| Compound | Symmetry | Functional | Average volume per atom [Å3/atom] | observed |
|---|---|---|---|---|
| triclinic Au₂Nb₂Ta₃ | P1̄, triclinic | r2SCAN | 17.6 | - |
| hexagonal CN₆ScSi₄Y | P6₃mc, hexagonal | r2SCAN | 11.2 | - |
| orthorhombic CaMgPt₂ | Pmmm, orthorhombic | r2SCAN | 18.0 | - |
| monoclinic Cs₂Pb₂SeTe₂ | C2/m, monoclinic | r²SCAN+rVV10 | 43.2 | - |
| monoclinic IKO₃U | P2₁/m, monoclinic | r2SCAN | 22.9 | - |
| tetragonal In₄MgRh₅ | P4/mmm, tetragonal | r2SCAN | 16.1 | - |
| orthorhombic ZnBr₂·2H₂O | Immm, orthorhombic | r²SCAN+rVV10 | 15.1 | volume 15.95 Å³/atom (diffraction) |
| orthorhombic BaSSe | Cccm, orthorhombic | r²SCAN+rVV10 | 30.5 | - |